DFT results

We ran SevenNet-0 (machine-learned potential) on triclinic Ni<sub>2</sub>CoSb<sub>8</sub> (P-1) and found that its volume per atom is 22.3 Å³/atom.
When KCdCO3H (P-6m2) is calculated with SevenNet-l3i5+D3(BJ) (machine-learned potential), the heat of formation is -1.22 eV/atom.
We ran PBEsol on DyInSe2 (R-3m) and found that its volume per atom is 26.9 Å³/atom.
When monoclinic divanadium pentasulfide (P2<sub>1</sub>/m) is calculated with PBEsol+DMFT, the maximum PM-phase persistent d-shell moment is 0.058 μB, the max. instantaneous d moment is 1.744 μB and the quasi-particle mass in units of the bare band mass is 1.183.
When orthorhombic Sn<sub>2</sub>Si<sub>11</sub>C (Imm2) is calculated with r²SCAN, the volume per atom is 20.3 Å³/atom.
When Y2Zn2Tl (P4/mbm) is calculated with PBEsol, the frequency of the lowest Γ-point optical mode (negative values denote imaginary frequencies) is 37.88 1/cm.
When hexagonal Laves phase Co<sub>3</sub>Mn<sub>2</sub>Ge ((11-20) in-plane biaxial strain of -0.5%) is calculated with r²SCAN, the cell length a is 4.755 Å, the c lattice constant is 7.754 Å, the calculated density is 7.825 g cm⁻³, the ⟨d<sub>NN</sub>⟩ is 2.459 Å, the shortest center-to-vertex distance in the Mn coordination polyhedron is 2.758 Å and the largest Mn–ligand distance in the first coordination shell is 2.958 Å. Experimentally, unstrained Co3Mn2Ge (P63/mmc) has a = 4.803, c = 7.739 Å (X-ray diffraction).
When Ag2HgSnSe4 (Pmn21) (+1% uniaxial strain along [010]) is calculated with SOGGA, the volume per atom is 27.1 Å³/atom. Experimentally, unstrained Ag2HgSnSe4 (Pmn21) has a volume of 27.13 Å³/atom (diffraction).
When CoIrNi2Cu2 (C2/m) is calculated with MACE-MPA-0 (machine-learned potential), the frequency of the lowest Γ-point optical mode (negative values denote imaginary frequencies) is 87.85 1/cm.
When tetragonal Ag<sub>2</sub>LiMg<sub>3</sub> (P4/mmm) is calculated with r²SCAN, the calculated energy band gap is 0.00 eV.
When rhombohedral Ni<sub>3</sub>Ca<sub>2</sub>As (R-3m) (+3.6% [0001]/[11-20] shear strain) is calculated with PET-MAD-S 1.6 (machine-learned potential), the strain-induced change in total energy is 2.016 meV atom⁻¹ and the stress in shear is 1.166 GPa.
We ran PBEsol on rhombohedral LiGe<sub>2</sub> (R-3m) and found that its Debye temperature from elastic constants is 299.6 K.
We ran r²SCAN on tetragonal Sc<sub>2</sub>AgLiSe<sub>4</sub> (I-4) and found that its heat of formation is -1.40 eV/atom.
When Pt5PbGe (P4/mmm) is calculated with r²SCAN, the heat of formation is -0.26 eV/atom.
We ran PBEsol on cubic GdZn<sub>2</sub> (Fd-3m) (-1% uniaxial strain parallel to [110]) and found that its magnetization M is 0.00 μ_B/atom.
When orthorhombic Al<sub>2</sub>CoPt<sub>2</sub>MnTi<sub>2</sub> (C222) (chemically ordered, C222) is calculated with PBEsol, the calculated density is 10.05 g cm⁻³, the ⟨d<sub>NN</sub>⟩ is 2.586 Å, the cell length a is 5.992 Å, the unit cell dimension b is 18.12 Å and the c lattice constant is 5.967 Å.
When tetragonal MnTiSb (P4/nmm) (+3.38% [001]/[100] shear strain) is calculated with PBEsol+DMFT, the maximum PM-phase persistent d-shell moment is 0.319 μB, the max. instantaneous d moment is 1.969 μB and the quasi-particle mass in units of the bare band mass is 1.377.
When LiAgPbSe2 (P2/c) is calculated with PET-OMat-S (machine-learned potential), the heat of formation is -0.56 eV/atom.
When S2Se2VW (P-3m1) is calculated with r2SCAN+D3(BJ), the calculated energy band gap is 0.00 eV.
We ran PBEsol on HP3-silicon(IV) sulfide (under an applied pressure of 3 GPa) and found that its volume per atom is 19.7 Å³/atom. Experiment gives SiS2 (I-42d) at ambient pressure a volume of 21.34 Å³/atom (diffraction).
When Ag2InBiI6 (R3, No. 146) (using the K2InBiI6 cell parameters) is calculated with r²SCAN, the hole conductivity effective mass (directional harmonic mean) is 0.685 m_e.
We ran PBEsol on MoIrCo (P21/m) and found that its near-Fermi-level density of states (DOS, window half-width ≈ 0.2 eV) is 0.888 states/eV per atom.
We ran HSE06+D3 on monoclinic C<sub>14</sub>H<sub>14</sub>Cl<sub>2</sub>N<sub>2</sub>O<sub>4</sub>Pt (C2/c) and found that its cell length a is 13.32 Å, its unit cell dimension b is 8.215 Å, its c lattice constant is 14.86 Å, its calculated density is 2.223 g cm⁻³, its ⟨d<sub>NN</sub>⟩ is 1.232 Å and its conventional-cell β is 96.79 deg. Measurements on it find a = 13.056, b = 8.203, c = 15.312 Å (single crystal, 150 K, single-crystal X-ray diffraction, on the paper's own axes).
When orthorhombic SnPb<sub>2</sub>S<sub>3</sub> (Pmmn) ((001) in-plane biaxial strain of -0.5%) is calculated with r²SCAN, the strain-induced change in total energy is 0.619 meV atom⁻¹ and the average in-plane stress (tensile positive) is -0.686 GPa.